## AlRh2Ta (P4/mmm), on the lattice of WRh2Al
WC+SOC results
density of electronic states g(E) within roughly 0.2 eV on either side of the Fermi level: 0.473 states/eV per atom
mean Fermi velocity ⟨vF⟩: 6.280 10⁵ m/s

## β-HgS
PET-MAD-S 1.6+D3(BJ) (machine-learned potential) results
enthalpy of formation: -0.3 eV per atom
experimental value: formation enthalpy -53.6 kJ/mol (black, cubic)

## At4La4OSe3 (Cm)
HSE06+D3(BJ) results
calculated Eg: 2.7 eV

## Cd3Ge2Si2Sr2Zn (C2)
PET-OMAD-S (machine-learned potential) results
maximum phonon frequency at Γ (simulation cell): 334.8 cm⁻¹

## AsBi2Lu4P (P2/m)
PBEsol results
remark: without LO-TO splitting
highest phonon wavenumber at q = 0 (without LO–TO splitting): 265 cm⁻¹

## Au2ScBO4 (I-4)
PBEsol results
average volume per atom: 12 Å³/atom

## Pd2PtV (P4/mmm), -0.8% biaxial strain in the (100) plane
LDA results
calculated Eg: 0.0 eV

## L12 Rh3Sc
BEEF-vdW results
remark: without LO-TO splitting
highest phonon wavenumber at q = 0 (without LO–TO splitting): 230 cm⁻¹

## CoIrNbRu (Pmmm), -0.8% biaxial strain in the (001) plane
HSE03+SOC results
average volume per atom: 13 Å³/atom

## Pd3Pt6ScY2 (C2/m), +1.5% biaxial strain in the (010) plane, other dimensions held
SOGGA11 results
calculated Eg: 0.0 eV

## La6MoO12 (R-3), -0.75% biaxial strain in the (10-10) plane
PBEsol results
static k value: 29

## Cr3Si (Pm-3n), -1% biaxial strain in the (111) plane
r2SCAN results
min. optical phonon freq. at Γ (imag. as negative): 224.3 cm⁻¹

## infinite-layer LaNiO2, -0.8% biaxial strain in the (001) plane
HSEsol results
calculated Eg: 0.0 eV

## AlHfTi6 (P-6m2), +1% biaxial strain in the (0001) plane, other dimensions held
r2SCAN results
density of electronic states g(E) within roughly 0.2 eV on either side of the Fermi level: 0.830 states/eV per atom
energy relative to the unstrained structure: 3.016 meV/atom
mean in-plane stress σ∥ (positive = tensile): 2.605 GPa

## AgAuCuTe4V (P222)
HSE06 results
average bond length from Au to its 4 closest atoms: 2.698 Å

## ZrGaAl2 (I4/mmm)
rVV10 results
average volume per atom: 18 Å³/atom

## O2PbV (R-3m), +2% uniaxial strain along [1-100]
LDA results
density of electronic states g(E) within roughly 0.2 eV on either side of the Fermi level: 0.909 states/eV per atom
mean Fermi velocity ⟨vF⟩: 2.225 10⁵ m/s
spin polarization near the Fermi level: 89.71 %
max. atomic spin moment ms: 1.659 μB

## CsK4Cl5 (Immm)
LDA results
remark: doubtful: it includes the strain energy of another functional's geometry
enthalpy of formation: -2.1 eV per atom

## GePtS2Se (C2/m)
r2SCAN+rVV10 results
remark: without LO-TO splitting
highest phonon wavenumber at q = 0 (without LO–TO splitting): 412 cm⁻¹

## Al2GaN3 (Imm2), at 10 GPa
HSE06 results
calculated smallest valence-to-conduction band gap at the same k-point: 4.642 eV
experimental value: Al2GaN3 (alloy, P63mc): band gap 4.87 eV (film, optical transmittance and reflectance)

## Ba3In2O9W (P-3m1)
PBEsol results
min. optical phonon freq. at Γ (imag. as negative): -68.70 cm⁻¹

## CaO6PbTi2 (Amm2)
r2SCAN results
incompressibility: 89 GPa

## GaIn2N5Sc2 (R-3m)
r2SCAN results
enthalpy of formation: -0.8 eV per atom

## WMo5 (Cmmm)
r2SCAN+SOC results
average volume per atom: 16 Å³/atom